We ran HSE on trigonal AsBiCd (P3m1) and found that its average volume per atom is 26.7 Å³ per atom.
When tetragonal C3Si5 (I-42m) is calculated with SevenNet-0 (machine-learned potential), the average volume per atom is 12.5 Å³ per atom.
We ran GGA-PBEsol on orthorhombic ordered In0.8Ga0.2As0.2Sb0.8 (Imm2) (at 3 GPa) and found that its average volume per atom is 30.3 Å³ per atom.
Measurements on CaF2 (Fm-3m) find a volume of 13.59 Å³/atom (diffraction). When CaF2 (Fm-3m) is calculated with LDA, the average volume per atom is 12.6 Å³ per atom.
We ran r²SCAN on tetragonal Mg2NiSc2 (I4/mmm) (+2% biaxial strain in the (001) plane) and found that its average volume per atom is 20.5 Å³ per atom.
When rhombohedral AgCLa2 (R-3m) is calculated with MACE-MPA-0 (machine-learned potential), the average volume per atom is 25.0 Å³ per atom.
When rhombohedral AlO6Sc2Y (R-3) is calculated with r²SCAN, the average volume per atom is 11.8 Å³ per atom.
We ran r²SCAN on Sn2Si3 (R3m) and found that its average volume per atom is 25.8 Å³ per atom.
We ran SCAN on rhombohedral MgSe2 (R-3m) (+1.2% biaxial strain in the (0001) plane) and found that its average volume per atom is 25.0 Å³ per atom.
When tetragonal ordered Ga0.8Al0.2P (I-4m2) is calculated with AM05, the average volume per atom is 20.2 Å³ per atom.
Experiment gives ZrN (Fm-3m) a volume of 11.99 Å³/atom (diffraction). We ran optPBE-vdW on B1 zirconium(III) nitride and found that its average volume per atom is 12.2 Å³ per atom.
When InGaO3 (P63/mmc) at ambient pressure is measured, the volume is 11.42 Å³/atom (diffraction). When hexagonal InGaO3 (P63/mmc) (at 3 GPa) is calculated with SevenNet-l3i5 (machine-learned potential), the average volume per atom is 11.8 Å³ per atom.
As measured, AuSn2 (Pbca) has a volume of 23.88 Å³/atom (diffraction). We ran PET-MAD-S 1.6 (machine-learned potential) on orthorhombic AuSn2 (Pnnm) (remark: doubtful: it relaxed to a cell whose proportions differ from the given one's by over 8%) and found that its average volume per atom is 25.7 Å³ per atom.
When rhombohedral Se5SnSr4 (R-3m) is calculated with HSE, the average volume per atom is 30.3 Å³ per atom.
We ran HSE on trigonal AlAs2Ga5P4 (P3m1) (-2% uniaxial strain along [11-20]) and found that its average volume per atom is 21.3 Å³ per atom.
When monoclinic Cd3Hg3SSe2Te3 (Cm) is calculated with Stillinger-Weber (force field), the average volume per atom is 30.1 Å³ per atom.